Calculated properties

When Mg2TiHfO6 (R3) is calculated with PBEsol0, the calculated minimum vertical band gap is 6.323 eV.
Experimentally, Cu3BiS3 (P212121) has a smallest direct gap of 1.18 eV (film, 80 K, optical absorption onset). We ran WC on rhombohedral Cu$_{3}$BiS$_{3}$ (R-3) (ε$_{biax}$ = +0.8% in the (0001) plane) and found that its calculated minimum vertical band gap is 0.560 eV.
We ran HSE06@PBE on CdP2 (P43212) (on the lattice of ZnP2) and found that its calculated minimum vertical band gap is 2.099 eV.
When zinc-blende SiGe (F-43m) is calculated with DFT-PBEsol, the calculated minimum vertical band gap is 1.548 eV.
We ran PBE0 on tetragonal yttrium oxide chloride (P4/nmm) (at the lattice parameters of PrOCl) and found that its calculated minimum vertical band gap is 7.413 eV.
We ran HSE06@PBE on orthorhombic MoW$_{2}$O$_{9}$ (Cmmm) (-2.25% strain applied along the [010] axis) and found that its calculated minimum vertical band gap is 2.611 eV.
When Al0.75Ga0.25N (alloy, wurtzite, P63mc) is measured, the band gap is 5.25 eV (film, 300 K, deep-UV photoluminescence). When trigonal Al$_{3}$GaN$_{4}$ (P3m1) (+1.6% [0001] uniaxial strain, lateral dimensions fixed) is calculated with PBE0, the calculated minimum vertical band gap is 5.396 eV.
When MgCdPb2O4 (Pm) (+5.4% shear strain between [001] and [010]) is calculated with HSE06@PBE, the calculated minimum vertical band gap is 3.104 eV.
We ran GW (G0W0 from PBE) on trigonal InScN$_{2}$ (P3m1) and found that its calculated minimum vertical band gap is 2.160 eV.
When cubic ScAgNa$_{2}$F$_{6}$ (Fm-3m) is calculated with r2SCANh, the calculated minimum vertical band gap is 3.525 eV.
Experiment gives MgGeN2 (Pna21) a band gap of 4.28 eV (film, optical transmittance). We ran HSE06@PBE on wurtzite-derived magnesium germanium nitride (+0.75% strain applied along the [001] axis) and found that its calculated minimum vertical band gap is 4.096 eV.
When orthorhombic ZrHf$_{3}$O$_{8}$ (Amm2) is calculated with GW (G0W0 from PBEsol), the calculated minimum vertical band gap is 6.183 eV.
We ran PBE0@PBE on trigonal Cd$_{6}$S$_{3}$Se$_{2}$Te (P31m) (+1.5% strain applied along the [1-100] axis) and found that its calculated minimum vertical band gap is 1.977 eV.
We ran hybrid DFT (HSE06) on InAlPSb (Pmm2) (+2% biaxial strain in the (001) plane) and found that its calculated minimum vertical band gap is 0.752 eV.
We ran DFT-PBE on trigonal Cd$_{4}$S$_{3}$Se (P3m1) (under biaxial strain of -1.5% in the (0001) plane, other dimensions fixed) and found that its calculated minimum vertical band gap is 0.756 eV.
We ran HSE06@PBE on trigonal SnHfS$_{4}$ (P-3m1) and found that its calculated minimum vertical band gap is 2.542 eV.